Calculated properties

With PBEsol, we obtain for the (1 0 0) face of FeNi2Pd (I4/mmm) (film 5.4 angstroms in thickness) a theoretical band gap of 0.0 eV.
With RPBE, we obtain for the (1 0 0) face of β-gallium(III) oxide (film 17.9 angstroms in thickness) an ionization potential of 7.0 eV.
Calculations on CoAl6 (C2/m) with MACE-MPA-0 (machine-learned potential) (remark: without LO-TO splitting) yield a highest zone-center phonon of 327 cm-1.
With PET-MAD-S 1.6 (machine-learned potential), we obtain for wurtzite gallium antimonide a volume of 29 Å³/atom.
With PBE, we obtain for a (001) film of Cr (about 10 Å thick, with Fe for the outermost Cr) (remark: doubtful) a magnetic moment of 0.6 μB/atom.
Calculations on GaBAs2 (R3m) with PBE yield a formation energy of 0.0 eV/atom.
Calculations on a two-dimensional (2D) nanosheet of S3Sb4Se3 with LDA yield an electron effective mass of 0.28 m_e.
With EAM (force field), we obtain for the (10-10) surface of L11 PtCu (R-3m) (5.4 Å film) a surface energy of 2.6 J/m2.
Calculations on Ge5Si3 (P-43m) with GW (G0W0 from PBE) yield a theoretical band gap of 0.9 eV.
Calculations on the (0 0 1) face of rocksalt barium monoxide (film 8.4 angstroms in thickness) with PBE (remark: doubtful: it includes the strain energy of another functional's geometry) yield a surface energy of 0.3 J/m2.
Calculations on the (10-10) face of MoN2Ti (P-3m1) (film 9.8 angstroms in thickness) with PBE yield a work function of 4.2 eV.
With LDA, we obtain for the (0 0 1) face of alpha-tellurium dioxide (film 9.3 angstroms in thickness) (remark: doubtful: it includes the strain energy of another functional's geometry) a surface energy of 0.8 J/m2.
With r2SCAN+D3(BJ), we obtain for a neutral Al interstitial in Al5GaN6 (Cm) (36-atom host supercell) a net spin moment of the cell of 1 μB and a largest spin moment on one atom of 0.161 μB.
Calculations on Cu incorporated on the Fe sublattice in cubic Laves phase Fe2Lu (25% Cu-doped) with PBE yield a density of states within about 0.4 eV of the Fermi level of 1.021 states/eV per atom, a spin polarisation near the Fermi level of -41.77 %, a net spin moment of the cell of 4.869 μB and a largest spin moment on one atom of 1.913 μB.
Calculations on V substituting for Hf in HfTiS4 (Cmmm) (1 in 4) with vdW-DF-cx (remark: doubtful: it includes the strain energy of another functional's geometry) yield a substitution energy of 2.3 eV.
With HSE06, we obtain for the (1 0 0) face of thorium oxyselenide (P4/nmm) (film 8.0 angstroms in thickness) an ionization potential of 5.1 eV.
With r2SCAN, we obtain for a two-dimensional (2D) nanosheet of α-molybdenum ditelluride (number of layers: 4) an electron affinity of 4.0 eV. When MoTe2 (P63/mmc) is measured, the electron affinity is 4.14 eV (film, 5.6 nm, UPS valence edge combined with the Tauc gap).
With GFN1-xTB (tight binding), we obtain for a neutral vacant Ge site (site 2 of 3) in germanium carbide (Imm2) (30-atom host supercell) a density of states within about 0.4 eV of the Fermi level of 0.151 states/eV per atom.
With LDA, we obtain for KNaSbNbO6 (F-43m) (remark: doubtful: the cell and its end members may not have kept one structure) an energy of mixing from K2SbNbO6 and Na2SbNbO6 in the Fm-3m structure of 1.727 meV/atom.
With PBE, we obtain for the (0 1 0) face of C2TaW (C2/m) (film 4.7 angstroms in thickness) a density of states within about 0.2 eV of the Fermi level of 0.539 states/eV per atom.
Calculations on Ge3Si (P3m1) with PW91 (remark: doubtful: it includes the strain energy of another functional's geometry) yield a formation energy of 0.0 eV/atom.
With PBE, we obtain for the (010) surface of PtPdSi2 (Pmc21) (12.2 Å film) a mean distance to the nearest neighbour of 2.417 Å, a distance between the film's outermost nuclei of 10.93 Å and a shortest distance between two atoms of 2.382 Å.
With PBE, we obtain for the (0 0 1) face of SiSn (Pmma) (d_slab = 6.0 Å, hydrogen termination) (remark: doubtful: it includes the strain energy of another functional's geometry) a surface energy relative to the bulk and H2 molecules of 0.703 J/m².
With PBE, we obtain for α-CsCl (Pm-3m) a volume of 38 Å³/atom. As measured, it has a volume of 34.84 Å³/atom (diffraction).
With PBEsol, we obtain for K incorporated on the La sublattice in AuLa (Cmcm) (1/12 substitution) a substitution energy of 1.6 eV.
With RPBE, we obtain for the (100) surface of HgMg4Te5 (I-4) (5.1 Å film) an electron affinity of 3.4 eV.
With r2SCAN, we obtain for the (0 1 0) face of B4Ta3 (Immm) (film 8.2 angstroms in thickness) a density of states within about 0.2 eV of the Fermi level of 0.433 states/eV per atom.
Calculations on the (10-10) face of AgCo (R-3m) (film 3.9 angstroms in thickness) with PBEsol yield a surface energy of 1.5 J/m2.
Calculations on CoSiW (Pnma) with PET-OMat-S (machine-learned potential) yield a volume of 13 Å³/atom.
With PBEsol, we obtain for the (11-20) face of GdLaO3 (P3m1) (film 7.6 angstroms in thickness) a theoretical band gap of 2.7 eV.
Calculations on GaN4Sc2Y (Pmm2) with PET-OMat-S (machine-learned potential) yield a volume of 12 Å³/atom.
Calculations on Al2As2In3P3 (Cm) with PBEsol yield a theoretical smallest direct gap of 0.910 eV.